Task: estimate the LDA result for Ga3P2As [Imm2, No. 44].
Answer: mean atomic volume 21 A^3/atom

Task: estimate the WC result for TaLaCa2N4 [I-4m2, No. 119] (P = 6 GPa).
Answer: mean atomic volume 14 A^3/atom

Task: estimate the r2SCAN result for Ti2NbCo8Cu [Pmm2] (-2% biaxial strain in the (001) plane).
Answer: mean atomic volume 11 A^3/atom

Q: What does CHGNet 0.3.0 (machine-learned potential) give for CdPt [R-3m, No. 166]?
A: The mean atomic volume is 18 A^3/atom.

Task: estimate the PBE result for MoCu [P4/mmm].
Answer: mean atomic volume 14 A^3/atom

Task: estimate the PBEsol result for molybdenum diphosphide [C2/m, No. 12] (uniaxial strain ∥ [010]: -2%).
Answer: mean atomic volume 14 A^3/atom

Task: estimate the GFN1-xTB (tight binding) result for ordered Sn0.5Ge0.5 [F-43m, No. 216].
Answer: mean atomic volume 28 A^3/atom

Q: What does PET-OMat-S (machine-learned potential) give for ZrCu [Pm-3m, No. 221] (uniaxial strain ∥ [110]: -0.5%)?
A: The mean atomic volume is 17 A^3/atom.

Q: What does PET-MAD-S 1.6 (machine-learned potential) give for Zr3TaSi3Ge [Pm, No. 6]?
A: The mean atomic volume is 17 A^3/atom.

Q: What does MACE-MPA-0 (machine-learned potential) give for Ti2NiCoO6 [R3, No. 146]?
A: The mean atomic volume is 11 A^3/atom.

Task: estimate the PBE result for sodium niobium oxide [R3m, No. 160].
Answer: mean atomic volume 13 A^3/atom
When NaNbO3 (Pbcm) is measured, the volume is 11.88 Å³/atom (diffraction).

Q: What does PW91 give for KPb2AsF2 [P-6m2] (at 2 GPa)?
A: The mean atomic volume is 23 A^3/atom.

Q: What does SevenNet-0 (machine-learned potential) give for HfTiO4 [Cmmm]?
A: The mean atomic volume is 12 A^3/atom.

Task: estimate the PW91 result for ordered Ga0.5Al0.5P [P3m1, No. 156] (P = 2 GPa).
Answer: mean atomic volume 21 A^3/atom

Task: estimate the rigid-ion Morse (force field) result for SnTi2Ba3O9 [Pmm2, No. 25] (uniaxial strain ∥ [100]: -0.8%) (remark: doubtful).
Answer: mean atomic volume 13 A^3/atom

Q: What does PBE give for A15 Ti3Ir [Pm-3n]?
A: The mean atomic volume is 16 A^3/atom.
Experimentally, it has a volume of 15.64 Å³/atom (diffraction).

Q: What does PBEsol give for CdSrF4 [R-3m, No. 166] (P = 12 GPa)?
A: The mean atomic volume is 13 A^3/atom.

Task: estimate the PBE result for antifluorite dicalcium silicide.
Answer: mean atomic volume 31 A^3/atom

Task: estimate the PET-OMAD-S (machine-learned potential) result for trigonal Cr2NaK3O8.
Answer: mean atomic volume 16 A^3/atom
In experiments on it, the volume is 15.96 Å³/atom (diffraction).

Q: What does PBE give for B2 LuAu [Pm-3m]?
A: The mean atomic volume is 22 A^3/atom.
Experiment gives it a volume of 21.35 Å³/atom (diffraction).

Task: estimate the rev-vdW-DF2 result for Ge2BiSbTe5 [R3m, No. 160].
Answer: mean atomic volume 31 A^3/atom

Q: What does rigid-ion Morse (force field) give for ZnAl2O4 spinel [Fd-3m]?
A: The mean atomic volume is 9 A^3/atom.
Measurements on ZnAl2O4 (Fd-3m) find a volume of 9.46 Å³/atom (diffraction).

Q: What does PET-OMAD-S (machine-learned potential) give for MoW2TaP4 [Cm, No. 8] (+1.6% biaxial strain parallel to (001))?
A: The mean atomic volume is 15 A^3/atom.

Task: estimate the PET-OMat-S (machine-learned potential) result for VN [P63/mmc].
Answer: mean atomic volume 9 A^3/atom
Experimentally, VN (Fm-3m) has a volume of 8.77 Å³/atom (diffraction).

Q: What does WC give for rock-salt AgBr [Fm-3m]?
A: The mean atomic volume is 23 A^3/atom.
In experiments on AgBr (Fm-3m), the volume is 24.07 Å³/atom (diffraction).

Q: What does LDA give for InAl5N6 [P-3m1, No. 164]?
A: The mean atomic volume is 9 A^3/atom.

Task: estimate the WC result for CdI2-type nickel ditelluride.
Answer: mean atomic volume 22 A^3/atom
Experiment gives it a volume of 22.94 Å³/atom (diffraction).

Q: What does PBEsol give for Ga2Al3As3Sb2 [R3m] (+2% biaxial strain in the (11-20) plane)?
A: The mean atomic volume is 26 A^3/atom.

Task: estimate the vdW-DF result for Co3TlN [Pm-3m] (spins ferromagnetic).
Answer: mean atomic volume 12 A^3/atom

Task: estimate the PBEsol result for Zr2GeSiSe8 [Pmmm].
Answer: mean atomic volume 24 A^3/atom

Q: What does PBE give for InSn3Ni3 [Cm, No. 8]?
A: The mean atomic volume is 18 A^3/atom.

Q: What does GFN1-xTB (tight binding) give for ordered Sn0.2Si0.8 [Cm, No. 8] (+0.5% biaxial strain parallel to (010))?
A: The mean atomic volume is 24 A^3/atom.